compound  symmetry  case  theory  result  measured
PdGe  I-4m2  -  PBE  calculated energy gap 0.00 eV  -
Li3SbO4  Pmn21  -  PET-OMAD-S (machine-learned potential)  lowest zone-center optical phonon frequency (negative if imaginary) 94.92 cm-1  -
cubic perovskite BaRuO3  -  -1% uniaxial strain parallel to [111]  SevenNet-0 (machine-learned potential)  cell volume per atom 13.4 Å³/atom  unstrained BaRuO3 (R-3m): volume 13.78 Å³/atom (diffraction)
Cr2Ni3Zn  P4/mmm, #123  -  PBE  calculated energy gap 0.00 eV  -
Sn2PbSi5  Cmm2, #35  ε_biax = +2% in the (001) plane  LDA  electronic density of states near the Fermi level (within about 0.2 eV) 0.057 states/eV per atom  -
cubic PbZrO3  Pm-3m, #221  -  optB88-vdW  modulus of rigidity (Hill average) 82.45 GPa; aggregate Young's modulus Y (VRH) 211.2 GPa; stiffness matrix element C11 301.7 GPa; stiffness matrix element C12 90.01 GPa; stiffness matrix element C44 69.71 GPa  C11 180.3 GPa (cubic perovskite, single crystal, paraelectric phase, softened close to the antiferroelectric transition temperature, Brillouin light scattering), C44 62.6 GPa (cubic perovskite, single crystal, paraelectric phase, close to the antiferroelectric transition temperature, Brillouin light scattering)
Ge2SbGaTe5  P3m1, #156  -  PBEsol  electronic density of states near the Fermi level (within about 0.2 eV) 0.283 states/eV per atom  -
CoPdPt  P3m1, #156  -  EAM (force field)  bulk modulus B 239 GPa  -
Hf2CoPtSi4  Pm, #6  -  LDA  lattice parameter along the a axis 5.998 Å; unit cell dimension b 2.967 Å; unit-cell parameter c 6.722 Å; theoretical density 10.04 g/cc; ⟨d_NN⟩ 2.437 Å; conventional unit-cell parameter β 90.40 °  -
GaAlAs2  P3m1  +4.5% biaxial strain in the (0001) plane, other dimensions held  HSE06@PBE  calculated min. direct gap 0.862 eV  -
Na2CO3  C2/m  -  PBE  electron effective mass m* 0.61 m_e  -
ordered Ga0.8Al0.2As  R3m, #160  -  PBE+D3(BJ)  calculated min. direct gap 0.576 eV  Ga0.8Al0.2As (alloy, F-43m): band gap 1.7 eV (film, host layers of quantum well solar cell)
B2NP  Cm, #8  -  PBE  reciprocal of the direction-averaged inverse hole effective mass 0.405 m_e  -
Co3Au3Sn2  P-6m2, #187  ε_biax = +3% in the (0001) plane  PET-OMat-S (machine-learned potential)  cell volume per atom 16.9 Å³/atom  -
ordered Hf0.75Zr0.25Se2  C2/m, #12  ε_biax = +1% in the (100) plane  HSE06  calculated energy gap 1.14 eV  -
Tl2Pb2CuO6  I4/mmm, #139  at 5 GPa  PBE  volume change -5.232 %  -